{"formula": "Mo2N", "sg": "I41/amd", "case": "-2% biaxial strain in the (001) plane", "xc": "r2SCAN", "volume [Å³/atom]": 12, "experiment": "unstrained Mo2N (I41/amd): volume 11.76 Å³/atom (diffraction)"}
{"formula": "cubic perovskite PbTiO3", "xc": "PBE", "remark": "without LO-TO splitting", "highest zone-center phonon [cm-1]": 464, "experiment": "PbTiO3 (tetragonal perovskite, P4mm): highest zone-centre phonon 626.8 cm⁻¹ (ceramic, 300 K, unpolarised Raman)"}
{"formula": "NbHfSi2", "sg": "Pmmn, No. 59", "xc": "PET-OMAD-S (machine-learned potential)", "lowest optical phonon at the zone centre (negative if imaginary) [cm⁻¹]": -26.07}
{"formula": "ScLaCrGa6", "sg": "F-43m, No. 216", "xc": "PET-OMat-S (machine-learned potential)", "volume [Å³/atom]": 19}
{"formula": "ordered SnSe0.5Te0.5", "sg": "Pmc2_1, No. 26", "xc": "PBEsol", "volume [Å³/atom]": 28}
{"formula": "ordered Na0.5Li0.5CuO2", "sg": "P-1, No. 2", "xc": "PBE", "lowest optical phonon at the zone centre (negative if imaginary) [cm⁻¹]": 72.09}
{"formula": "ordered Mg0.6Zn0.4O", "sg": "R-3m, No. 166", "xc": "rigid-ion Morse (force field)", "volume [Å³/atom]": 9}
{"formula": "LaIr5", "sg": "P6/mmm, No. 191", "xc": "PBE", "density [g/cm³]": 16.80, "mean distance to the nearest neighbour [Å]": 2.740, "lattice constant a [Å]": 5.382, "lattice constant c [Å]": 4.334, "mean distance from the Ir site to its first shell of neighbours [Å]": 2.674, "experiment": "a = 5.399, c = 4.203 Å (diffraction)"}
{"formula": "Cd2ZnS2Se", "sg": "P3m1, No. 156", "xc": "PBE", "volume [Å³/atom]": 25}
{"formula": "Mn4Sn2CN", "sg": "P-3m1", "xc": "PBEsol", "volume [Å³/atom]": 12}
{"formula": "rock-salt CsCl", "sg": "Fm-3m", "case": "at 1.5 GPa", "xc": "HSE06@PBE", "calculated band gap [eV]": 6.4, "experiment": "CsCl (Pm-3m) at ambient pressure: band gap 8.3 eV"}
{"formula": "27R-SiC", "sg": "R3m, No. 160", "case": "under uniaxial strain of +2% in the [1-100] direction", "xc": "PBEsol", "volume [Å³/atom]": 10, "experiment": "unstrained SiC (27-layer polytype, R3m): volume 10.34 Å³/atom (diffraction)"}
{"formula": "Ga2S3", "sg": "R-3c, No. 167", "xc": "PBEsol", "lowest optical phonon at the zone centre (negative if imaginary) [cm⁻¹]": 82.23}
{"formula": "TaW", "sg": "Cmmm, No. 65", "case": "under uniaxial strain of -2.25% in the [001] direction", "xc": "PBE", "calculated band gap [eV]": 0.0}
{"formula": "ordered AlAs0.25P0.75", "sg": "P-43m, No. 215", "case": "same cell size and shape as Ga4AsP3", "xc": "GW (G₀W₀@PBE)", "calculated smallest direct gap [eV]": 1.936}
{"formula": "ordered W0.5Mo0.5S1.5Te0.5", "sg": "P3m1, No. 156", "case": "under +2.25% shear between [1-100] and [0001]", "xc": "GW (G₀W₀@PBE)", "calculated band gap [eV]": 0.9}
{"formula": "delafossite CuRhO2", "sg": "R-3m", "xc": "PBEsol", "lowest optical phonon at the zone centre (negative if imaginary) [cm⁻¹]": 135.9}
{"formula": "Y2O3", "sg": "P2_1/m, No. 11", "xc": "LDA", "remark": "doubtful: it includes the strain energy of another functional's geometry", "formation energy [eV/atom]": -3.9, "experiment": "Y2O3 (Ia-3): formation enthalpy -1906.7 kJ/mol, or -3.9523 eV/atom"}
{"formula": "ZrSi2O6", "sg": "C222, No. 21", "xc": "rSCAN", "calculated band gap [eV]": 5.6}
{"formula": "ScAlNb2O8", "sg": "C222", "case": "+3.6% biaxial strain in the (010) plane", "xc": "r2SCAN", "lattice constant a [Å]": 5.666, "lattice constant b [Å]": 9.446, "lattice constant c [Å]": 5.679, "density [g/cm³]": 4.215, "mean distance to the nearest neighbour [Å]": 1.986, "shortest distance from Sc to its first shell of neighbours [Å]": 2.085}
{"formula": "Ba2SnTiO6", "sg": "Fm-3m, No. 225", "case": "+2% (001) biaxial strain", "xc": "rigid-ion Morse (force field)", "lowest optical phonon at the zone centre (negative if imaginary) [cm⁻¹]": 119.0}
{"formula": "BN", "sg": "P6_3/mmc, No. 194", "case": "+2% (0001) biaxial strain", "xc": "vdW-DF-cx", "volume [Å³/atom]": 9, "experiment": "unstrained BN (P63/mmc): volume 9.04 Å³/atom (diffraction)"}
{"formula": "Pb3CdS4", "sg": "R-3m, No. 166", "xc": "PET-MAD-S 1.6 (machine-learned potential)", "volume [Å³/atom]": 25}
{"formula": "LiBaBi", "sg": "P-6m2, No. 187", "xc": "PET-MAD-S 1.6 (machine-learned potential)", "volume [Å³/atom]": 34}